First-principles data

We ran PET-OMat-S+D3(BJ) (machine-learned potential) on InSe (C2/m) and found that its volume is 29.0 Å³/atom. When PbCd4Se5 (Imm2) is calculated with r2SCAN, the volume is 30.8 Å³/atom. When yttrium hafnium zirconium antimonide (Y2HfZrSb2) (Immm) is calculated with SevenNet-0 (machine-learned potential), the volume is 25.3 Å³/atom. We ran GFN1-xTB (tight binding) on diamond cubic Si (Fd-3m) and found that its volume is 22.0 Å³/atom. In experiments on Si (Fd-3m), the volume is 20.02 Å³/atom (298 K, diffraction). When Ta4PdPt5 intermetallic (Amm2) is calculated with PBEsol, the volume is 15.7 Å³/atom. When AuPd intermetallic (P3m1) is calculated with MACE-MPA-0 (machine-learned potential), the volume is 16.8 Å³/atom. When Rb2K2BeAs2 (R-3m) is calculated with PBEsol, the volume is 35.5 Å³/atom. When Ti2N2O (I4/mmm) is calculated with r2SCAN, the volume is 14.2 Å³/atom. When tin germanide (SnGe3) (R3m) is calculated with revTPSS, the volume is 24.5 Å³/atom. When Nb2O2IBr3 (P1) is calculated with rVV10, the volume is 24.3 Å³/atom. We ran r2SCAN on Y5SbP4 (Immm) and found that its volume is 24.3 Å³/atom. We ran LDA on lead cadmium iodide (Pb2CdI6) (P-31m) (under 6 GPa) and found that its volume is 31.1 Å³/atom. When Co2FeSi (Fm-3m) (-1.2% uniaxial strain along [001]) is calculated with HSE06, the volume is 11.0 Å³/atom. We ran SevenNet-0 (machine-learned potential) on CoAuP (P4/nmm) and found that its volume is 13.9 Å³/atom. When rutile SnO2 (P42/mnm) is calculated with r2SCAN+SOC, the volume is 12.1 Å³/atom. In experiments on it, the volume is 11.92 Å³/atom (diffraction). When Li3MoO3F3 (R3) is calculated with MACE-MPA-0 (machine-learned potential), the volume is 11.0 Å³/atom. When Mg2ZnO3 (I4/mmm) (-2.4% uniaxial strain along [110]) is calculated with PET-MAD-S 1.6 (machine-learned potential), the volume is 9.3 Å³/atom. When anatase-type zirconium dioxide ((110) plane strained biaxially by +2.4%) is calculated with r2SCAN, the volume is 14.6 Å³/atom. Experimentally, unstrained ZrO2 (P21/c) has a volume of 11.88 Å³/atom (diffraction). We ran HSE06+D3(BJ) on SiGeS4 (I4_1/a) and found that its volume is 20.7 Å³/atom. When MoGaO4 (Cmmm) is calculated with LDA, the volume is 10.2 Å³/atom. When rock-salt InN (Fm-3m) (-1.5% uniaxial strain along [110]) is calculated with PBEsol, the volume is 12.5 Å³/atom. Experimentally, unstrained InN (P63mc) has a volume of 15.39 Å³/atom (diffraction). We ran N12 on InAlP2 (P3m1) (+3% biaxial strain in the (0001) plane) and found that its volume is 23.2 Å³/atom. We ran r2SCAN+D3(BJ) on V2Te (P4/nmm) and found that its volume is 17.8 Å³/atom. When InAl3As2Sb2 (R3m) ((0001) plane strained biaxially by -1.5%) is calculated with PBEsol, the volume is 26.7 Å³/atom. When silver thiophosphate (Ag3PS4) (P-43m) is calculated with r2SCAN, the volume is 21.8 Å³/atom. When Ag3PS4 (Pmn21) is measured, the volume is 21.32 Å³/atom (diffraction). We ran MACE-MPA-0 (machine-learned potential) on hafnium scandium boride (HfSc2B6) (P6/mmm) and found that its volume is 10.0 Å³/atom. We ran rVV10 on 1T-TaSe2 (P-3m1) (+2% uniaxial strain along [1-100]) and found that its volume is 23.0 Å³/atom. As measured, unstrained TaSe2 (P63/mmc) has a volume of 21.75 Å³/atom (diffraction). We ran PBEsol+SOC on sodium lithium indium phosphide (NaLi2InP2) (P-3m1) and found that its volume is 17.7 Å³/atom. When InGa2As2P (Cm) is calculated with HSE06, the volume is 23.9 Å³/atom. We ran PBEsol on Pb3In2O5Se (P4/mmm) and found that its volume is 17.0 Å³/atom. When yttrium indium scandium telluride (YInSc2Te2) (P4mm) is calculated with PET-OMat-S (machine-learned potential), the volume is 26.8 Å³/atom. When gallium aluminum arsenide (Ga2Al3As5) (Cm) (uniaxially strained by -0.8% along [100]) is calculated with LDA, the volume is 22.2 Å³/atom.